Simulation summary

According to PBE, ZrTi<sub>2</sub>PbO<sub>6</sub> (#123) (remark: doubtful: it includes the strain energy of another functional's geometry) has an E<sub>form</sub> of -2.41 eV/atom.
At the MACE-MPA-0 (machine-learned potential) level, ScLi<sub>2</sub>AsS<sub>4</sub> (#12) shows an E<sub>form</sub> of -1.17 eV/atom.
According to SevenNet-0 (machine-learned potential), LiCO<sub>2</sub> (#14) has an E<sub>form</sub> of -1.66 eV/atom. Measurements on LiCO2 (P21/c) find a formation enthalpy of -1375 kJ/mol for Li2C2O4 (powder, 298.15 K, solution calorimetry).
According to WC, HfTiPb<sub>2</sub>O<sub>6</sub> (#123) has an E<sub>form</sub> of -2.57 eV/atom.
According to PET-MAD-S 1.6 (machine-learned potential), GaIn<sub>6</sub>P<sub>2</sub>As<sub>5</sub> (#160) has an E<sub>form</sub> of -0.37 eV/atom.
According to PBE, Ti<sub>2</sub>Mo<sub>2</sub>CN<sub>3</sub> (#156) has an E<sub>form</sub> of -0.74 eV/atom.
At the PBEsol level, ZrAl<sub>2</sub>CaO<sub>6</sub> (#123) shows an E<sub>form</sub> of -3.03 eV/atom.
According to PBE, Bi2RuFeO6 (R3) has an E<sub>form</sub> of -1.05 eV/atom.
At the PET-OMat-S (machine-learned potential) level, a 2D sheet of BiSbTe<sub>3</sub> shows an E<sub>form</sub> of -0.18 eV/atom.
At the PBE level, CuMnP (#189) shows an E<sub>form</sub> of -0.16 eV/atom.
At the LDA level, HfSTe (R3m) (remark: doubtful: it includes the strain energy of another functional's geometry) shows an E<sub>form</sub> of -1.09 eV/atom.
At the LDA level, YSc<sub>2</sub>N<sub>3</sub> (#12) (remark: doubtful: it includes the strain energy of another functional's geometry) shows an E<sub>form</sub> of -2.24 eV/atom.
At the LAK level, In2CO (P3m1) (remark: doubtful: it includes the strain energy of another functional's geometry) shows an E<sub>form</sub> of -0.31 eV/atom.
At the r²SCAN level, CdPbTe<sub>2</sub> (#12) (remark: doubtful: it includes the strain energy of another functional's geometry) shows an E<sub>form</sub> of -0.45 eV/atom.
According to PBE, ordered Ba<sub>0.75</sub>Ca<sub>0.25</sub> (#194) has an E<sub>form</sub> of 0.03 eV/atom.
According to SCAN, TaVSe5 (P2/m) (remark: doubtful: it includes the strain energy of another functional's geometry) has an E<sub>form</sub> of -0.37 eV/atom.
According to SevenNet-0 (machine-learned potential), Zr<sub>2</sub>P (#189) has an E<sub>form</sub> of -1.04 eV/atom.
At the r²SCAN level, MgBe<sub>3</sub>O<sub>4</sub> (#121) shows an E<sub>form</sub> of -2.84 eV/atom.
At the LDA level, HfSiC<sub>2</sub> (#186) shows an E<sub>form</sub> of -0.01 eV/atom.
According to PBEsol, Al<sub>2</sub>GaN<sub>3</sub> (#186) has an E<sub>form</sub> of -1.22 eV/atom.
At the PET-MAD-S 1.6 (machine-learned potential) level, Hf2S3Se (Cm) (remark: doubtful: it includes the strain energy of another functional's geometry) shows an E<sub>form</sub> of -1.51 eV/atom.
According to MACE-MPA-0 (machine-learned potential), Pt<sub>4</sub>Ni<sub>4</sub>Ge<sub>3</sub>Sn<sub>5</sub> (#6) has an E<sub>form</sub> of -0.39 eV/atom.
At the revPBE level, ordered CoAs<sub>0.5</sub>Sb<sub>0.5</sub> (#8) (remark: doubtful: it includes the strain energy of another functional's geometry) shows an E<sub>form</sub> of -0.02 eV/atom.
At the SevenNet-l3i5+D3(BJ) (machine-learned potential) level, Sc<sub>2</sub>GaInN<sub>4</sub> (#111) shows an E<sub>form</sub> of -0.99 eV/atom.